Calculated properties

crystal  space group  method  volume [Å³/atom]  experiment
AlHF2  Ima2  r²SCAN  10.7  -
Tl3NiSc5  P63/mcm  r²SCAN  22.0  -
Ba4InSbTe4  P3m1  r2SCAN+rVV10  41.5  -
Cu3Os5  P-6m2  r²SCAN  13.4  -
Zr3Ru3SiAs2  P-62m  r²SCAN  16.2  -
Mn2BaO3  Immm  PBE  14.1  volume 14.23 Å³/atom (diffraction)
BaCuSi2P3  P21/m  r²SCAN  21.8  -
Ta6SiC2  I4/mcm  r²SCAN  14.8  -